compound & space group & case & theory & computed band gap [eV] & measured \\
\hline
tetragonal SeZn & P4/nmm & - & r2SCAN+D3(BJ) & 2.08 & SeZn (F-43m): band gap 2.8 eV (bulk) \\
monoclinic GeO$_4$Sn & P2$_1$/c & - & DFT (PBEsol) & 0.44 & - \\
trigonal SSe$_5$Sn$_3$ & P3m1 & -4.5% uniaxial strain along [0001], other dimensions held & DFT (PBE) & 0.19 & unstrained SSe5Sn3 (alloy, P-3m1): optical gap 1.41 eV (300 K, piezoreflectance) \\
L10 FeNi & - & +1.5% biaxial strain in the (001) plane & DFT (PBEsol) & 0.00 & - \\
rock-salt FNa & Fm-3m & - & RPBE & 5.98 & band gap 11.5 eV \\
monoclinic HfNbSe$_4$ & P2/m & at 4 GPa & r2SCAN+rVV10 & 0.00 & - \\
monoclinic AlInN$_3$Y & P2$_1$ & - & HSE06@PBE & 3.01 & - \\
HfSe$_6$Ti$_2$ & - & 2D sheet, -1.2% uniaxial strain in its plane, at right angles to a shortest lattice vector & HSEsol & 0.00 & - \\
GeBiSbTe4 & - & two-dimensional (2D) nanosheet, both in-plane lattice constants changed by +2% & hybrid DFT (HSE06) & 0.42 & - \\
monoclinic AsClO$_4$Y$_4$ & P2/m & -1% uniaxial strain along [010] & DFT (r2SCAN) & 1.16 & - \\
L12-ordered AgAu$_3$ & - & - & PBE+SOC & 0.00 & - \\
orthorhombic CdMnS$_3$Zn & Imm2 & +1.5% biaxial strain in the (001) plane & SCAN & 2.14 & - \\
InPS4 & I-4 & -1.5% biaxial strain in the (100) plane & HSE06@PBE & 3.36 & unstrained InPS4 (I-4): band gap 3.44 eV \\
tetragonal MoO$_6$Te & P4/n & on the lattice of WMoO6 & hybrid DFT (HSE06) & 1.73 & - \\
tetragonal NbO$_{10}$TaV$_2$ & P4 & +2.4% uniaxial strain along [001], other dimensions held & DFT (PBEsol) & 1.68 & - \\
trigonal Al$_4$SSe$_2$Te & P3m1 & - & PBE+D3(BJ) & 0.69 & - \\
trigonal AlInSb$_2$ & P3m1 & - & HSE06@PBE & 1.09 & - \\
monoclinic As$_3$Ga$_8$P$_3$Sb$_2$ & Pm & - & DFT (r2SCAN) & 0.48 & - \\
trigonal GeS$_7$SbSc$_3$ & P3m1 & - & rVV10 & 0.85 & - \\
InF3 & Pm-3m & - & GW (G0W0@PBEsol) & 7.09 & InF3 (R-3c): band gap 8.2 eV \\
GaS & - & 2D sheet & HSE06@PBE & 3.36 & - \\
cubic F$_6$GaNa$_3$ & Fm-3m & on the lattice of Na3InF6 & GW (G0W0@PBEsol) & 9.13 & - \\
trigonal Se$_5$Te$_3$W$_4$ & P3m1 & - & HSE06@PBE & 0.91 & - \\
orthorhombic AsF$_8$Ta & Cmmm & - & HSE06@PBE & 4.30 & - \\
monoclinic Al$_3$B$_2$InN$_6$ & Cm & - & PBE0@PBE & 3.06 & - \\
Cs2Se & Fdd2 & - & WC & 1.84 & - \\
tetragonal HfO$_4$Zr & P-4m2 & -1.6% uniaxial strain along [110] & TASK & 5.47 & - \\
MoO$_6$W & - & 2D sheet & DFT (PBEsol) & 1.17 & - \\
orthorhombic Ge$_3$Si$_2$Sn & Imm2 & +1% uniaxial strain along [001], other dimensions held & HSE06@PBE & 0.84 & - \\
monoclinic AlAsGa$_3$P$_3$ & Cm & - & HSE06@PBE & 2.09 & - \\
OZn & - & - & PW91 & 0.76 & band gap 3.37 eV (wurtzite) \\
chalcopyrite MgN$_2$Si & - & -1% uniaxial strain along [001] & HSE06@PBE & 4.81 & unstrained MgN2Si (Pna21): band gap 5.6 eV (X-ray emission and absorption) \\